DFT results

Calculations on Ta3NbW4 (Cmmm) with r²SCAN yield a lattice constant a of 6.450 Å, a lattice constant b of 9.135 Å, a lattice constant c of 4.558 Å, a density of 16.95 g/cm³ and a mean distance to the nearest neighbour of 2.791 Å.
Calculations on ordered Mg₀.₅Zn₀.₅O (R3m, no. 160) (under uniaxial strain of -3% in the [112̄0] direction) with r²SCAN yield a lattice constant a of 3.241 Å, a lattice constant c of 15.80 Å, a density of 4.319 g/cm³, a mean distance to the nearest neighbour of 1.960 Å, a shortest distance from Zn to its first shell of neighbours of 1.971 Å and a longest distance from Zn to its first shell of neighbours of 1.980 Å.
With r²SCAN+D3(BJ), we obtain for HfZr₂S₂Se₄ (P3m1, no. 156) (P = 3 GPa) a lattice constant a of 3.684 Å, a lattice constant c of 17.42 Å, a density of 6.009 g/cm³, a mean distance to the nearest neighbour of 2.606 Å, a shortest distance from Zr to its first shell of neighbours of 2.544 Å and a longest distance from Zr to its first shell of neighbours of 2.672 Å.
Calculations on PtTe5 (P2/m) with r²SCAN yield a lattice constant a of 5.212 Å, a lattice constant b of 4.129 Å, a lattice constant c of 8.398 Å, a density of 7.656 g/cm³, a mean distance to the nearest neighbour of 2.776 Å and a β of the conventional cell of 90.71 °.
With GGA-PBEsol, we obtain for ordered PbSe₀.₅Te₀.₅ (R3̄m, no. 166) a lattice constant a of 4.434 Å, a lattice constant c of 43.42 Å, a density of 8.367 g/cm³ and a mean distance to the nearest neighbour of 3.117 Å.
Calculations on hcp iron (P6₃/mmc, no. 194) ((112̄0) biaxial strain, ε = -0.75%) with r²SCAN yield a lattice constant a of 2.423 Å, a lattice constant c of 3.816 Å, a density of 9.498 g/cm³, a mean distance to the nearest neighbour of 2.367 Å, a shortest distance from Fe to its first shell of neighbours of 2.367 Å and a longest distance from Fe to its first shell of neighbours of 2.446 Å. Measurements on unstrained Fe (cubic) find a density of 7.86 g/cm³ (293 K).
Calculations on Hf3ZrO8 (C2/m) with r²SCAN yield a lattice constant a of 9.691 Å, a lattice constant b of 6.459 Å, a lattice constant c of 4.845 Å, a density of 8.264 g/cm³, a mean distance to the nearest neighbour of 2.089 Å and a β of the conventional cell of 90.07 °.
With r²SCAN+rVV10, we obtain for CdSn₂I₆ (C2/m, no. 12) a lattice constant a of 16.03 Å, a lattice constant b of 4.384 Å, a lattice constant c of 10.36 Å, a density of 5.221 g/cm³, a mean distance to the nearest neighbour of 3.079 Å and a β of the conventional cell of 103.9 °.
Calculations on TiPtSi (F4̄3m, no. 216) (P = 2 GPa) with r²SCAN yield a lattice constant a of 5.849 Å, a density of 8.996 g/cm³, a mean distance to the nearest neighbour of 2.533 Å, a shortest distance from Pt to its first shell of neighbours of 2.533 Å, a longest distance from Pt to its first shell of neighbours of 2.533 Å and a change in volume of -1.075 %.
Calculations on BaIn2TeSe3 (C2) (-1% biaxial strain in the (100) plane) with r²SCAN yield a lattice constant a of 6.876 Å, a lattice constant b of 11.61 Å, a lattice constant c of 6.576 Å, a density of 5.231 g/cm³, a mean distance to the nearest neighbour of 2.752 Å and a shortest distance from Ba to its first shell of neighbours of 3.400 Å.
Calculations on Sc₂S (P6₃mc, no. 186) with r²SCAN yield a lattice constant a of 3.539 Å, a lattice constant c of 11.45 Å, a density of 3.262 g/cm³ and a mean distance to the nearest neighbour of 2.551 Å.
With rVV10, we obtain for TiSnSe₄ (C2/m, no. 12) a lattice constant a of 13.62 Å, a lattice constant b of 3.734 Å, a lattice constant c of 6.776 Å, a density of 5.345 g/cm³, a mean distance to the nearest neighbour of 2.639 Å and a β of the conventional cell of 119.5 °.
Calculations on Cs₂HgGeSe₄ (I4̄, no. 82) with HSE yield a lattice constant a of 7.916 Å, a lattice constant c of 8.986 Å, a density of 5.042 g/cm³ and a mean distance to the nearest neighbour of 2.737 Å.
With r²SCAN, we obtain for IrNiCu (I4mm, no. 107) a lattice constant a of 2.624 Å, a lattice constant c of 10.63 Å, a density of 14.27 g/cm³, a mean distance to the nearest neighbour of 2.523 Å, a shortest distance from Cu to its first shell of neighbours of 2.518 Å and a longest distance from Cu to its first shell of neighbours of 2.649 Å.
With r²SCAN, we obtain for tetragonal Fe2B (I4/mcm) (at 16 GPa) a lattice constant a of 4.994 Å, a lattice constant c of 4.143 Å, a density of 7.873 g/cm³, a mean distance to the nearest neighbour of 2.111 Å, a shortest distance from Fe to its first shell of neighbours of 2.131 Å and a longest distance from Fe to its first shell of neighbours of 2.656 Å. When Fe2B (I4/mcm) at ambient pressure is measured, the density is 7.336 g/cm³ (X-ray). When Fe2B (tetragonal, I4/mcm) at ambient pressure is measured, a = 5.078, c = 4.249 Å.
With HSE, we obtain for Sr₂WO₅ (C2/c, no. 15) ((001) biaxial strain, ε = -2.4%) a lattice constant a of 11.11 Å, a lattice constant b of 5.564 Å, a lattice constant c of 7.756 Å, a density of 6.421 g/cm³, a mean distance to the nearest neighbour of 2.031 Å and a shortest distance from W to its first shell of neighbours of 1.871 Å.
With r²SCAN, we obtain for Pt2PdAl (Fmmm) a lattice constant a of 7.652 Å, a lattice constant b of 7.707 Å, a lattice constant c of 7.956 Å, a density of 14.82 g/cm³ and a mean distance to the nearest neighbour of 2.574 Å.
Calculations on In4Se3S (R3m) (-1% uniaxial strain along [11-20]) with r²SCAN+D3(BJ) yield a lattice constant a of 3.984 Å, a lattice constant c of 50.27 Å, a density of 5.285 g/cm³, a mean distance to the nearest neighbour of 2.608 Å, a shortest distance from Se to its first shell of neighbours of 2.629 Å and a longest distance from Se to its first shell of neighbours of 2.635 Å.
Calculations on CaMg2Sb2 (P-3m1) with GGA-PBEsol yield a lattice constant a of 4.642 Å, a lattice constant c of 7.465 Å, a density of 3.960 g/cm³ and a mean distance to the nearest neighbour of 2.920 Å. Experiment gives it a = 4.66, c = 7.58 Å (CaAl2Si2 type, trigonal, literature diffraction) and a density of 3.95 g/cm³ (Al2CaSi2 type, direct density measurement).
With r²SCAN, we obtain for InGa₂N₂As (Imm2, no. 44) ((001) biaxial strain, ε = +1.5%) a lattice constant a of 3.539 Å, a lattice constant b of 3.683 Å, a lattice constant c of 14.84 Å, a density of 6.133 g/cm³, a mean distance to the nearest neighbour of 2.113 Å and a shortest distance from As to its first shell of neighbours of 2.371 Å.
Calculations on Ba2Sc2O5 (P4/mmm) (at 3 GPa) with HSE yield a lattice constant a of 4.105 Å, a lattice constant c of 8.133 Å, a density of 5.386 g/cm³, a mean distance to the nearest neighbour of 2.199 Å, a shortest distance from Ba to its first shell of neighbours of 2.722 Å and a longest distance from Ba to its first shell of neighbours of 3.067 Å.
With GGA-PBEsol, we obtain for ordered Sn₀.₅Ge₀.₅ (P4/nmm, no. 129) a lattice constant a of 3.363 Å, a lattice constant c of 7.903 Å, a density of 7.111 g/cm³ and a mean distance to the nearest neighbour of 2.958 Å.
Calculations on HfSnSe₂Te₂ (C2/m, no. 12) with r²SCAN+D3(BJ) yield a lattice constant a of 6.748 Å, a lattice constant b of 3.892 Å, a lattice constant c of 12.96 Å, a density of 6.931 g/cm³, a mean distance to the nearest neighbour of 2.800 Å and a mean distance from Hf to its 6 nearest neighbours of 2.868 Å.
With HSE, we obtain for ordered Mg₀.₅Zn₀.₅Cl (C2/m, no. 12) a lattice constant a of 6.256 Å, a lattice constant b of 3.612 Å, a lattice constant c of 10.68 Å, a density of 2.253 g/cm³, a mean distance to the nearest neighbour of 2.776 Å and a mean distance from Zn to its 12 nearest neighbours of 4.001 Å.